Computed values

compound; symmetry; system; experimental value; theory; remark; result
wurtzite CdS; -; -; volume = 25.12 Å³/atom (diffraction); optB88-vdW; -; average volume per atom 26 A^3/atom
Bi2SbTe3; P3m1; -; -; PBE+D3(BJ); doubtful: the gap is so narrow that the bands may be crossed or inverted; calculated direct gap Eg,dir 0.109 eV
Co2Pd3Ni3Ge8; Pm; under biaxial strain of +0.8% in the (100) plane; -; SevenNet-0 (machine-learned potential); -; average volume per atom 15 A^3/atom
3R-WS2; R3m; -; smallest direct gap = 2.06 eV (3R, 77 K, A exciton transition energy, exciton binding not added); HSE06@PBE; -; calculated direct gap Eg,dir 2.510 eV
Rb8SnGeS8; F-43m; uniaxially strained by +1.5% along [001]; -; GGA-PBEsol; -; "elastic strain energy 0.488 meV per atom; σ (uniaxial, tension positive) 0.346 GPa"
Hf2Nb; P-3m1; at 1 GPa; -; GGA-PBE; -; N(E) within ~0.2 eV of EF 0.965 states/eV per atom
Ta3NbWMo3; Cmm2; -; -; GGA-PBE; -; E_f -0.1 eV per atom
Pt2Sb3; P6_3/mmc; -; -; PET-OMAD-S (machine-learned potential); -; elastic stiffness coefficient c44 16.86 GPa
PtNi4Cu5; P4/mmm; -; -; GGA-PBEsol; -; highest spin moment of any atom 0.252 Bohr magnetons
Ga3AlIn2N6; P31m; -; -; PW91; -; mh* (harmonic average over directions) 0.393 m_e
CoSb6Se2; P-62m; lattice fixed to that of CoSb6Te2; -; r²SCAN; -; N(EF) 0.527 states/eV per atom
NaCaNbBiO6; F-43m; -; -; MACE-MPA-0 (machine-learned potential); without LO-TO splitting; top zone-centre optical mode 799 cm-1
AuAsO2; P4mm; -; -; GGA-PBE; without LO-TO splitting; top zone-centre optical mode 413 cm-1
α-WO3; P4/nmm; -; WO3 (P21/c): smallest direct gap = 3.5 eV (direct optical gap, photoelectrochemical); r²SCAN; -; calculated direct gap Eg,dir 0.921 eV
TiSiC2; R3m; -2% biaxial strain in the (0001) plane; -; r²SCAN; doubtful; mh* (harmonic average over directions) 1.380 m_e
GaAl5N6; P3m1; -; -; MACE-MPA-0 (machine-learned potential); -; E_f -1.3 eV per atom
TiNbW2Co8; P3m1; under biaxial strain of +2.25% in the (11-20) plane; -; rSCAN; -; net magnetization 1.1 μ_B/atom
rock salt CaO; Fm-3m; -; highest zone-centre phonon = 311 cm⁻¹; rigid-ion Morse (force field); without LO-TO splitting; top zone-centre optical mode 391 cm-1
HgCdSTe; P3m1; -; -; Stillinger-Weber (force field); without LO-TO splitting; top zone-centre optical mode 347 cm-1
CoNiGeSi; Pmc2_1; under biaxial strain of -0.75% in the (100) plane; -; GGA-PBE; -; "N(E) within ~0.2 eV of EF 0.335 states/eV per atom; elastic strain energy 0.475 meV per atom; mean biaxial stress (tension positive) -0.724 GPa"
PtZrTiS6; -; 2D sheet, lattice fixed to that of HfZrTiS6; -; r²SCAN; -; mh* (harmonic average over directions) 0.501 m_e
rock-salt HfN; Fm-3m; -; volume = 11.53 Å³/atom (diffraction); GGA-PBEsol; -; average volume per atom 11 A^3/atom
PbMgSSe; Pmm2; lattice fixed to that of PbCdSSe; -; PBE0@PBE; -; calculated direct gap Eg,dir 3.027 eV
Y3Sc3FeSb2; Amm2; uniaxially strained by -1% along [010]; -; GGA-PBEsol; -; average volume per atom 23 A^3/atom
NbMo; Cmmm; under biaxial strain of +3% in the (100) plane; -; DFT-LDA; -; average volume per atom 16 A^3/atom
Mo3Sb7; Im-3m; at 1 GPa; -; r²SCAN; -; average volume per atom 22 A^3/atom
B2 CoFe; Pm-3m; uniaxially strained by -3% along [110]; unstrained CoFe (Pm-3m): volume = 11.66 Å³/atom (diffraction); MEAM (force field); -; average volume per atom 12 A^3/atom
RbKS3; Cmc2_1; -; -; DFT-LDA; -; average volume per atom 26 A^3/atom
La2SSe2; P-6m2; -; -; PET-OMat-S+D3(BJ) (machine-learned potential); without LO-TO splitting; top zone-centre optical mode 322 cm-1
VHfCN; I-4m2; -; -; GGA-PBEsol; -; average volume per atom 10 A^3/atom
B2 RuAl; Pm-3m; +1.6% uniaxial strain along [001], other dimensions held; unstrained RuAl (Pm-3m): band gap = 0 eV (metallic, no gap); r²SCAN+rVV10; -; calculated energy band gap 0.0 eV
LuRe2SiC; Cmcm; -; -; SevenNet-l3i5 (machine-learned potential); -; E_f -0.4 eV per atom